Calculated properties

DFT-HSE06 predicts that NiAs-type magnesium selenide has a theoretical band gap of 3.36 eV. Experiment gives MgSe (zinc blende, F-43m) a band gap of 4.05 eV (300 K).
DFT-r2SCAN predicts that NiPt2P6 in Pbca, #61 has a magnetic moment per atom of 0.00 μB/atom.
DFT-r2SCAN predicts that CoPt2 in P-3m1, #164 has a mean specific surface energy of the Wulff polyhedron of 1.50 J m⁻², a fractional area of the dominant set of symmetry-equivalent faces on the Wulff polyhedron of 41 %, a degree of flatness of the equilibrium particle shape of 1.77, an elongation of the crystal's equilibrium form of 1, a Wadell sphericity of the Wulff polyhedron of 0.85 and a ΔEf (5 nm particle) of 0.074 eV/atom.
DFT-r2SCAN predicts that Nb2O5 in Pnma has a mean atomic volume of 17.9 Å3/atom. Experimentally, Nb2O5 (C2/c) has a volume of 11.91 Å³/atom (diffraction).
DFT-HSE06 predicts that La3Cu3As4 in I-43d, #220 has a theoretical band gap of 0.92 eV.
DFT-r2SCAN gives TiWC2 in I41/amd, #141 a mean atomic volume of 10.1 Å3/atom.
DFT-r2SCAN predicts that Ti6MnCu4Cd2 in I4/mmm has a G-modulus of 55 GPa and a Young's modulus of elasticity of 145 GPa.
DFT-r2SCAN gives DyMo6Se8 in R-3 a mean atomic volume of 20.5 Å3/atom.
DFT-r2SCAN predicts that Hf2Nb2Ge2C3 in P-3m1, #164 has a magnetic moment per atom of 0.00 μB/atom.
DFT-r2SCAN predicts that Zr2Cu2GeSi in P21/m, #11 has a mean atomic volume of 15.8 Å3/atom.
DFT-r2SCAN predicts that ScHf2Pb2N2 in P-3m1, #164 has an E_f of -1.16 eV/atom.
DFT-r2SCAN gives a cesium metaborate(01-12) slab in R-3c, #167 a surface formation energy of 0.21 J m⁻².
SCAN gives K8OSe3 in I4/mmm a calculated density of 2.40 g/cm³.
DFT-r2SCAN gives TaW2B2 in P4/mbm an E_f of -0.40 eV/atom.
DD-r2SCANH with spin-orbit coupling gives Al2SbAs in I-42d, #122 a difference between the lowest direct and fundamental band gaps (E_dir − Eg) in DD-r2SCANH of 0.00 eV.
DFT-HSE06 gives Cu12Zn6Ge5TeSe24 in C2, #5 a magnetic moment per atom of 0.00 μB/atom.
DFT-HSE06 gives Na2TaNbTe4 in P-6m2 a theoretical minimum direct band gap of 1.00 eV and a theoretical band-gap energy (incl. SOC) of 0.49 eV.
a learned potential, on slabs that it relaxed and DFT didn't gives TlBa6Ru2Nb3O18 in P-3m1, #164 (face: (0 0 1)) a weighted surface energy ⟨γ⟩ from the Wulff construction (slabs optimised with an ML potential, not with DFT) of 0.35 J m⁻², an area fraction of the dominant facet family in the Wulff shape (MLIP-relaxed slabs, no DFT relaxation) of 76 %, a flatness of the Wulff polyhedron based on surface slabs relaxed only with a machine-learned force field of 5.75, an elongation of the Wulff construction from slabs optimized with a machine learning interatomic potential but not with DFT of 1, a Wulff shape sphericity (MLIP-relaxed slabs, no DFT relaxation) of 0.57 and a {001} contribution to the surface area of the equilibrium crystal shape (ECS), from slabs optimized with an ML potential rather than DFT of 76 %.
DFT-r2SCAN predicts that Al3O3N in R-3m, #166 has a magnetic moment per atom of 0.00 μB/atom.
DFT-r2SCAN gives the (11-20) surface of ThMo6Se8 in R-3 a surface formation energy of 0.55 J m⁻².
r2SCAN+U gives LiSr6La2V3O16 in C2/m, #12 a G-modulus of 76 GPa and a Young's modulus of elasticity of 192 GPa.
DFT-r2SCAN predicts that scandium oxide in R-3c, #167 has a depth of the in-gap state of the self-trapped hole of 1.59 eV and a hole self-trapping energy of 0.54 eV.
G0W0 with spin-orbit coupling gives Lu2Sc2O4(OH)2Se in R-3m a theoretical band gap of 3.00 eV.
DFT-HSE06 predicts that Sr2Nd2O5 in R-3m, #166 (remark: 4f levels left out) has a theoretical band gap of 5.09 eV.
DFT-r2SCAN predicts that FeRu3Al4 in Im-3m, #229 has a maximum local magnetic moment of 2.37 μ_B, a μ_0M_s of 0.00 T, an absolute DOS spin polarization at EF of 0.00 % and a lowest energy among non-FM spin configurations, referenced to FM of -49 meV per magnetic atom.
DFT-r2SCAN predicts that Be3GaAlSi6O18 in P-31c, #163 has a mean atomic volume of 11.8 Å3/atom.
DFT-r2SCAN gives Sc2HfN3 in P63/mmc, #194 a calculated density of 7.52 g/cm³, an E_hull (compound itself excluded from the hull) of 73 meV per atom, a cohesive energy of 6.89 eV/atom and a density of states at the Fermi energy of 0.19 per eV per atom.
r2SCAN+rVV10 predicts that HgCd2TeSe2 in Cmc21, #36 has an E_f of -0.50 eV/atom.
DFT-r2SCAN gives BaLaPt4 in F-43m, #216 (face: (1 0 0)) a mean specific surface energy of the Wulff polyhedron of 0.98 J m⁻², a fractional area of the dominant set of symmetry-equivalent faces on the Wulff polyhedron of 42 %, a degree of flatness of the equilibrium particle shape of 1, an elongation of the crystal's equilibrium form of 1, a Wadell sphericity of the Wulff polyhedron of 0.96 and a ΔEf (5 nm particle) of -0.823 eV/atom.
DFT-r2SCAN predicts that LiTi2TaN4 in Pmma, #51 has a mean atomic volume of 9.5 Å3/atom.
DFT-r2SCAN gives Cu4Be in P21/m, #11 an E_f of -0.01 eV/atom.
DFT-r2SCAN predicts that CsCrGeSeS3 in R-3, #148 has a calculated density of 3.56 g/cm³, an E_hull (compound itself excluded from the hull) of 40 meV per atom and a cohesive energy of 3.69 eV/atom.